Ni2ScSi2Ta [Pmn2_1]; r2SCAN; density ρ 7.99 g/cm³; formation energy with respect to competing phases 21 meV/atom; cohesive energy per atom 5.90 eV atom⁻¹; N(E_F) 0.12 per eV per atom
P2S6SbTl [P2_1]; HSEsol; calculated bandgap energy 2.6 eV; vs lab value: band gap = 2.34 eV (powder, diffuse reflectance)
Cl6LiTi2 [C2]; r²SCAN+U+rVV10; formation energy with respect to competing phases 29 meV/atom
rock-salt HgSe [Fm-3m]; r2SCAN; cell volume per atom 24 Å³ per atom; vs lab value: HgSe (F-43m): volume = 27.98 Å³/atom (diffraction)
BaS·6H2O [Pmm2]; r²SCAN+rVV10; net spin moment 0.0 μB per atom
Ag3AuTe2 [Pc]; r²SCAN+rVV10; net spin moment 0.0 μB per atom
NbO2RbS [P4mm]; r²SCAN+rVV10; density ρ 4.12 g/cm³; formation energy with respect to competing phases 118 meV/atom; cohesive energy per atom 5.47 eV atom⁻¹
calcium titanium oxide (CaTiO3) [R-3]; G0W0 with the Bethe-Salpeter equation (from r²SCAN); calculated optical energy gap from BSE on top of G0W0 4.90 eV; G0W0-BSE energy of the first direct exciton 4.90 eV; calculated exciton binding energy E_b accounted for in the optical band gap 1.07 eV; vs lab value: CaTiO3 (orthorhombic, Pnma): band gap = 3.6 eV